1. BaYb2NiO5 in Immm: HSE06 cell length a 3.729 Å, b-axis lattice constant 5.658 Å, lattice constant c 11.13 Å, density 8.799 g/cm³, average nearest-neighbour interatomic distance 2.177 Å, shortest Ni–neighbor distance in the first coordination shell 1.864 Å [experiment: a = 3.745, b = 5.707, c = 11.04 Å (diffraction, on the paper's own axes)]
2. CdI2-type FeBr₂, FM configuration: rVV10 cell length a 3.747 Å, lattice constant c 6.175 Å, density 4.769 g/cm³, average nearest-neighbour interatomic distance 2.639 Å [experiment: FeBr2 (C6, P-3m1): density = 4.636 g/cm³; FeBr2 (P-3m1): a = 3.78 Å]
3. Hg₂Cd₂STe₃ in No. 156, (0001) in-plane biaxial strain of -1%: r²SCAN cell length a 4.486 Å, lattice constant c 14.93 Å, density 6.640 g/cm³, average nearest-neighbour interatomic distance 2.722 Å, shortest Hg–neighbor distance in the first coordination shell 2.678 Å, longest Hg–neighbour distance in the first coordination sphere 2.847 Å
4. C10H10Br2N2Pd in C2/m, -2% biaxial strain in the (100) plane: r²SCAN+rVV10 cell length a 7.604 Å, b-axis lattice constant 14.32 Å, lattice constant c 5.340 Å, density 2.436 g/cm³, average nearest-neighbour interatomic distance 1.252 Å, shortest H–neighbor distance in the first coordination shell 1.082 Å
5. BaRu2SiP in I4mm: r²SCAN cell length a 4.156 Å, lattice constant c 11.68 Å, density 6.560 g/cm³, average nearest-neighbour interatomic distance 2.548 Å, shortest Ru–neighbor distance in the first coordination shell 2.310 Å, longest Ru–neighbour distance in the first coordination sphere 2.345 Å
6. FeNi₉Zn₂ intermetallic in No. 123, at p = 7.5 GPa: r²SCAN cell length a 3.488 Å, lattice constant c 10.44 Å, density 9.343 g/cm³, average nearest-neighbour interatomic distance 2.453 Å, shortest Zn–neighbor distance in the first coordination shell 2.465 Å, longest Zn–neighbour distance in the first coordination sphere 2.486 Å
7. CH8N4O4S in P-1, at 1 GPa: r²SCAN+D3(BJ) cell length a 5.847 Å, b-axis lattice constant 7.319 Å, lattice constant c 7.507 Å, density 1.962 g/cm³, average nearest-neighbour interatomic distance 1.172 Å, shortest H–neighbor distance in the first coordination shell 1.012 Å
8. SnTeS₄ in No. 2, (100) in-plane biaxial strain of -1%: r²SCAN+D3(BJ) cell length a 8.246 Å, b-axis lattice constant 8.181 Å, lattice constant c 9.678 Å, density 4.387 g/cm³, average nearest-neighbour interatomic distance 2.549 Å, shortest Te–neighbor distance in the first coordination shell 2.531 Å
9. TaRhAu intermetallic in No. 107, (001) in-plane biaxial strain of -1.2%: r²SCAN cell length a 3.326 Å, lattice constant c 8.755 Å, density 16.48 g/cm³, average nearest-neighbour interatomic distance 2.701 Å, shortest Ta–neighbor distance in the first coordination shell 2.655 Å, longest Ta–neighbour distance in the first coordination sphere 3.326 Å
10. Sn₅STe₄ in No. 166, at p = 6 GPa: r²SCAN cell length a 4.288 Å, lattice constant c 51.96 Å, density 6.840 g/cm³, average nearest-neighbour interatomic distance 3.002 Å, shortest S–neighbor distance in the first coordination shell 2.852 Å, longest S–neighbour distance in the first coordination sphere 2.852 Å
11. VNbGe₂ (vanadium niobium germanide) in No. 187, at p = 5 GPa: PBEsol cell length a 3.772 Å, lattice constant c 5.294 Å, density 7.358 g/cm³, average nearest-neighbour interatomic distance 2.527 Å, V-site bond length averaged over the 6 nearest neighbours 2.512 Å
12. C₂H₅NO₂ in No. 144, at p = 4 GPa: HSE06+D3 cell length a 6.689 Å, lattice constant c 5.341 Å, density 1.807 g/cm³, average nearest-neighbour interatomic distance 1.116 Å, minimum distance from H to any other atom 1.032 Å [experiment: C2H5NO2 (P32) at ambient pressure: a = 7.014, c = 5.483 Å (173 K, diffraction)]
13. Nb₂VPt intermetallic in No. 131, (001)-layered antiferromagnetic order: PBEsol cell length a 5.046 Å, lattice constant c 4.993 Å, density 11.28 g/cm³, average nearest-neighbour interatomic distance 2.575 Å
14. BeTe (beryllium telluride) in No. 216: HSE06 cell length a 5.630 Å, density 5.085 g/cm³, average nearest-neighbour interatomic distance 2.438 Å, shortest Be–neighbor distance in the first coordination shell 2.438 Å, longest Be–neighbour distance in the first coordination sphere 2.438 Å [experiment: a = 5.626 Å (sphalerite, 298 K), density = 5.09 g/cm³]
15. NbOBrI2 in C2/m, +1% biaxial strain in the (010) plane: r²SCAN+D3(BJ) cell length a 14.28 Å, b-axis lattice constant 3.847 Å, lattice constant c 12.33 Å, density 4.903 g/cm³, average nearest-neighbour interatomic distance 2.377 Å, shortest Nb–neighbor distance in the first coordination shell 1.928 Å
16. C₁₈H₈N₄Te₂ in No. 12: r²SCAN+D3(BJ) cell length a 11.06 Å, b-axis lattice constant 18.93 Å, lattice constant c 3.346 Å, density 2.558 g/cm³, average nearest-neighbour interatomic distance 1.272 Å, angle β between the conventional lattice vectors a and c 97.12 °